Calculations on α-cristobalite germania [P41212] (-1.6% equibiaxial strain in (110)) with MACE-MPA-0 (machine-learned potential) yield an average volume per atom of 15.7 Å³ per atom. In the lab, unstrained GeO2 (P42/mnm) shows a volume of 9.26 Å³/atom (diffraction).

With vdW-DF-C09, we obtain for titanium molybdenum rhenium sulfide (TiMo2ReS8) [Imm2] an average volume per atom of 17.4 Å³ per atom.